Computed values

MoGeSi (space group #107)
functional: r2SCAN
remark: doubtful
phonon resistivity ρ<sub>ph</sub> perpendicular to c at room temperature: 22.60 μΩ·cm
phonon resistivity ρ<sub>ph</sub> parallel to c at room temperature: 15.49 μΩ·cm
electron-phonon interaction constant lambda: 0.091
conduction-electron mean free path at room temperature: 33.41 nm

BaSr2CaPd (space group P4/mmm)
functional: r2SCAN
phonon resistivity ρ<sub>ph</sub> perpendicular to c at room temperature: 36.73 μΩ·cm
phonon resistivity ρ<sub>ph</sub> parallel to c at room temperature: 23.97 μΩ·cm
electron-phonon interaction constant lambda: 0.163
conduction-electron mean free path at room temperature: 10.62 nm

AlNi<sub>6</sub>Nb (space group #187)
functional: r2SCAN
remark: doubtful
phonon resistivity ρ<sub>ph</sub> perpendicular to c at room temperature: 52.57 μΩ·cm
phonon resistivity ρ<sub>ph</sub> parallel to c at room temperature: 32.58 μΩ·cm
electron-phonon interaction constant lambda: 0.139
conduction-electron mean free path at room temperature: 13.74 nm

SnInCuMg (space group #156)
functional: r2SCAN
phonon resistivity ρ<sub>ph</sub> perpendicular to c at room temperature: 14.02 μΩ·cm
phonon resistivity ρ<sub>ph</sub> parallel to c at room temperature: 15.85 μΩ·cm
electron-phonon interaction constant lambda: 0.384
conduction-electron mean free path at room temperature: 12.59 nm

AlPdNb (space group #107), keeping the NbPdGa lattice
functional: r2SCAN
phonon resistivity ρ<sub>ph</sub> perpendicular to c at room temperature: 11.86 μΩ·cm
phonon resistivity ρ<sub>ph</sub> parallel to c at room temperature: 14.28 μΩ·cm
electron-phonon interaction constant lambda: 0.204
conduction-electron mean free path at room temperature: 15.64 nm

Nb<sub>4</sub>GeC<sub>2</sub>Sb (space group #187)
functional: r2SCAN
phonon resistivity ρ<sub>ph</sub> perpendicular to c at room temperature: 39.92 μΩ·cm
phonon resistivity ρ<sub>ph</sub> parallel to c at room temperature: 31.68 μΩ·cm
electron-phonon interaction constant lambda: 0.749
conduction-electron mean free path at room temperature: 3.920 nm

NbO (space group #221), +0.5% uniaxial strain parallel to [111]
functional: PBEsol
phonon resistivity ρ<sub>ph</sub> perpendicular to c at room temperature: 14.77 μΩ·cm
phonon resistivity ρ<sub>ph</sub> parallel to c at room temperature: 14.85 μΩ·cm
electron-phonon interaction constant lambda: 0.468
conduction-electron mean free path at room temperature: 9.087 nm
observed: unstrained NbO (Pm-3m): resistivity = 20 μΩ cm (300 K, approximate, NbOx with x 0.98 to 1.02), resistivity = 21 μΩ cm (295 K)

CoPdO<sub>2</sub> delafossite, at a pressure of 5 GPa
functional: r2SCAN
phonon resistivity ρ<sub>ph</sub> perpendicular to c at room temperature: 2.806 μΩ·cm
phonon resistivity ρ<sub>ph</sub> parallel to c at room temperature: 982.5 μΩ·cm
electron-phonon interaction constant lambda: 0.056
conduction-electron mean free path at room temperature: 55.92 nm
observed: CoPdO2 (delafossite, R-3m) at ambient pressure: resistivity = 2100 μΩ cm (along c, 298 K); CoPdO2 (delafossite, R-3m) at ambient pressure: resistivity = 2.6 μΩ cm (in the basal plane, 300 K, transport)

GaPtCaBa (space group #160)
functional: r2SCAN
phonon resistivity ρ<sub>ph</sub> perpendicular to c at room temperature: 49.83 μΩ·cm
phonon resistivity ρ<sub>ph</sub> parallel to c at room temperature: 96.66 μΩ·cm
electron-phonon interaction constant lambda: 0.567
conduction-electron mean free path at room temperature: 3.406 nm

ZnPd<sub>2</sub>Mg (space group #123)
functional: r2SCAN
phonon resistivity ρ<sub>ph</sub> perpendicular to c at room temperature: 4.949 μΩ·cm
phonon resistivity ρ<sub>ph</sub> parallel to c at room temperature: 3.096 μΩ·cm
electron-phonon interaction constant lambda: 0.167
conduction-electron mean free path at room temperature: 31.57 nm

Ru<sub>2</sub>AlB<sub>2</sub> (space group #127)
functional: PBEsol
remark: doubtful
phonon resistivity ρ<sub>ph</sub> perpendicular to c at room temperature: 222.9 μΩ·cm
phonon resistivity ρ<sub>ph</sub> parallel to c at room temperature: 72.53 μΩ·cm
electron-phonon interaction constant lambda: 1.394
conduction-electron mean free path at room temperature: 1.256 nm

CuIr<sub>2</sub>Ta (space group #123), keeping the TaCo<sub>2</sub>Cu lattice
functional: PBEsol
phonon resistivity ρ<sub>ph</sub> perpendicular to c at room temperature: 5.476 μΩ·cm
phonon resistivity ρ<sub>ph</sub> parallel to c at room temperature: 7.482 μΩ·cm
electron-phonon interaction constant lambda: 0.114
conduction-electron mean free path at room temperature: 44.12 nm

Ti4GaN2S (space group P-6m2)
functional: r2SCAN
phonon resistivity ρ<sub>ph</sub> perpendicular to c at room temperature: 25.83 μΩ·cm
phonon resistivity ρ<sub>ph</sub> parallel to c at room temperature: 79.88 μΩ·cm
electron-phonon interaction constant lambda: 0.470
conduction-electron mean free path at room temperature: 4.384 nm

AlPt<sub>2</sub>ScCa (space group #119)
functional: r2SCAN
phonon resistivity ρ<sub>ph</sub> perpendicular to c at room temperature: 22.66 μΩ·cm
phonon resistivity ρ<sub>ph</sub> parallel to c at room temperature: 21.62 μΩ·cm
electron-phonon interaction constant lambda: 0.315
conduction-electron mean free path at room temperature: 7.617 nm

Cu<sub>2</sub>NiSc<sub>3</sub> (space group #123), keeping the Sc<sub>3</sub>NiZn<sub>2</sub> lattice
functional: PBEsol
phonon resistivity ρ<sub>ph</sub> perpendicular to c at room temperature: 22.63 μΩ·cm
phonon resistivity ρ<sub>ph</sub> parallel to c at room temperature: 30.14 μΩ·cm
electron-phonon interaction constant lambda: 0.474
conduction-electron mean free path at room temperature: 3.896 nm

Mo2RuNi (space group I4/mmm)
functional: r2SCAN
phonon resistivity ρ<sub>ph</sub> perpendicular to c at room temperature: 8.782 μΩ·cm
phonon resistivity ρ<sub>ph</sub> parallel to c at room temperature: 11.48 μΩ·cm
electron-phonon interaction constant lambda: 0.425
conduction-electron mean free path at room temperature: 9.436 nm

Au<sub>2</sub>LaSrSb<sub>2</sub> (space group #164)
functional: r2SCAN
phonon resistivity ρ<sub>ph</sub> perpendicular to c at room temperature: 128.0 μΩ·cm
phonon resistivity ρ<sub>ph</sub> parallel to c at room temperature: 766.1 μΩ·cm
electron-phonon interaction constant lambda: 0.900
conduction-electron mean free path at room temperature: 2.168 nm

V3AlC2 (space group P63/mmc)
functional: r2SCAN
phonon resistivity ρ<sub>ph</sub> perpendicular to c at room temperature: 18.81 μΩ·cm
phonon resistivity ρ<sub>ph</sub> parallel to c at room temperature: 58.24 μΩ·cm
electron-phonon interaction constant lambda: 0.278
conduction-electron mean free path at room temperature: 6.673 nm

ZnCuNiY (space group #160)
functional: r2SCAN
phonon resistivity ρ<sub>ph</sub> perpendicular to c at room temperature: 11.60 μΩ·cm
phonon resistivity ρ<sub>ph</sub> parallel to c at room temperature: 30.92 μΩ·cm
electron-phonon interaction constant lambda: 0.401
conduction-electron mean free path at room temperature: 7.110 nm

Al<sub>3</sub>WTi<sub>2</sub> (space group #166)
functional: r2SCAN
phonon resistivity ρ<sub>ph</sub> perpendicular to c at room temperature: 60.06 μΩ·cm
phonon resistivity ρ<sub>ph</sub> parallel to c at room temperature: 23.05 μΩ·cm
electron-phonon interaction constant lambda: 0.477
conduction-electron mean free path at room temperature: 3.763 nm

Mo<sub>2</sub>WNb (space group #123)
functional: r2SCAN
phonon resistivity ρ<sub>ph</sub> perpendicular to c at room temperature: 4.126 μΩ·cm
phonon resistivity ρ<sub>ph</sub> parallel to c at room temperature: 4.253 μΩ·cm
electron-phonon interaction constant lambda: 0.239
conduction-electron mean free path at room temperature: 20.50 nm

Ti<sub>2</sub>HfB<sub>6</sub> (space group #191)
functional: r2SCAN
phonon resistivity ρ<sub>ph</sub> perpendicular to c at room temperature: 5.984 μΩ·cm
phonon resistivity ρ<sub>ph</sub> parallel to c at room temperature: 7.465 μΩ·cm
electron-phonon interaction constant lambda: 0.118
conduction-electron mean free path at room temperature: 37.76 nm

hcp Ag (space group P63/mmc)
functional: r2SCAN
phonon resistivity ρ<sub>ph</sub> perpendicular to c at room temperature: 1.995 μΩ·cm
phonon resistivity ρ<sub>ph</sub> parallel to c at room temperature: 1.916 μΩ·cm
electron-phonon interaction constant lambda: 0.151
conduction-electron mean free path at room temperature: 44.75 nm
observed: Ag (Fm-3m): resistivity = 1.59 μΩ cm (DC), electron–phonon coupling constant = 0.1 (empirical, from tunnelling, Tc and specific heat); Ag (cubic, Fm-3m): resistivity = 1.59 μΩ cm (293 K)

RuMoTaW (space group #99), keeping the TiTaMoRu lattice
functional: r2SCAN
phonon resistivity ρ<sub>ph</sub> perpendicular to c at room temperature: 38.12 μΩ·cm
phonon resistivity ρ<sub>ph</sub> parallel to c at room temperature: 53.33 μΩ·cm
electron-phonon interaction constant lambda: 0.615
conduction-electron mean free path at room temperature: 4.684 nm

SrPt<sub>2</sub>SiAl (space group #119), keeping the SrPt<sub>2</sub>GaAl lattice
functional: r2SCAN
phonon resistivity ρ<sub>ph</sub> perpendicular to c at room temperature: 15.98 μΩ·cm
phonon resistivity ρ<sub>ph</sub> parallel to c at room temperature: 71.25 μΩ·cm
electron-phonon interaction constant lambda: 0.585
conduction-electron mean free path at room temperature: 5.927 nm

Ta3C2 (space group R-3m)
functional: r2SCAN
phonon resistivity ρ<sub>ph</sub> perpendicular to c at room temperature: 18.86 μΩ·cm
phonon resistivity ρ<sub>ph</sub> parallel to c at room temperature: 9.448 μΩ·cm
electron-phonon interaction constant lambda: 0.377
conduction-electron mean free path at room temperature: 9.514 nm

AgPt<sub>3</sub> (space group #139)
functional: PBEsol
phonon resistivity ρ<sub>ph</sub> perpendicular to c at room temperature: 15.62 μΩ·cm
phonon resistivity ρ<sub>ph</sub> parallel to c at room temperature: 23.36 μΩ·cm
electron-phonon interaction constant lambda: 0.439
conduction-electron mean free path at room temperature: 6.430 nm

PtBa<sub>2</sub> (space group #166)
functional: r2SCAN
phonon resistivity ρ<sub>ph</sub> perpendicular to c at room temperature: 21.28 μΩ·cm
phonon resistivity ρ<sub>ph</sub> parallel to c at room temperature: 24.61 μΩ·cm
electron-phonon interaction constant lambda: 0.131
conduction-electron mean free path at room temperature: 17.91 nm

Al<sub>3</sub>AgCo<sub>2</sub> (space group #123)
functional: r2SCAN
phonon resistivity ρ<sub>ph</sub> perpendicular to c at room temperature: 15.89 μΩ·cm
phonon resistivity ρ<sub>ph</sub> parallel to c at room temperature: 10.64 μΩ·cm
electron-phonon interaction constant lambda: 0.219
conduction-electron mean free path at room temperature: 15.36 nm

Al<sub>3</sub>CuPt<sub>2</sub> (space group #164)
functional: r2SCAN
phonon resistivity ρ<sub>ph</sub> perpendicular to c at room temperature: 10.66 μΩ·cm
phonon resistivity ρ<sub>ph</sub> parallel to c at room temperature: 18.34 μΩ·cm
electron-phonon interaction constant lambda: 0.462
conduction-electron mean free path at room temperature: 14.84 nm

AuV<sub>2</sub>C (space group #166)
functional: r2SCAN
phonon resistivity ρ<sub>ph</sub> perpendicular to c at room temperature: 16.11 μΩ·cm
phonon resistivity ρ<sub>ph</sub> parallel to c at room temperature: 28.10 μΩ·cm
electron-phonon interaction constant lambda: 0.337
conduction-electron mean free path at room temperature: 6.797 nm

WNb<sub>2</sub>Zr<sub>3</sub>N<sub>6</sub> (space group #156)
functional: r2SCAN
phonon resistivity ρ<sub>ph</sub> perpendicular to c at room temperature: 91.00 μΩ·cm
phonon resistivity ρ<sub>ph</sub> parallel to c at room temperature: 322.4 μΩ·cm
electron-phonon interaction constant lambda: 0.964
conduction-electron mean free path at room temperature: 1.793 nm